First-principles data

Calculations on HoRh2 (Fd-3m) with MACE-MPA-0 (a learned potential that was trained on PBE), at its own relaxed structure and not DFT's yield a volume of 18.1 Å³ per atom. Experimentally, it has a volume of 17.06 Å³/atom (diffraction).

With SCAN, we obtain for orthorhombic Cd₂SiO₄ (cadmium orthosilicate) (Fddd, No. 70) a lattice constant a of 5.998 Å, a lattice constant b of 9.790 Å and a lattice constant c of 11.858 Å. Experimentally, it has a = 6.011 Å (single crystal, single-crystal X-ray diffraction, on the paper's own axes).

Calculations on cubic MgO (magnesium monoxide) (Fm3̄m, No. 225) with vdW-DF-cx yield a volume of 9.5 Å³ per atom. When it is measured, the volume is 9.33 Å³/atom (diffraction).

Calculations on B1 hafnium(III) nitride with HSE06+D3 yield a lattice constant a of 4.480 Å. In the lab, it shows a = 4.525 Å.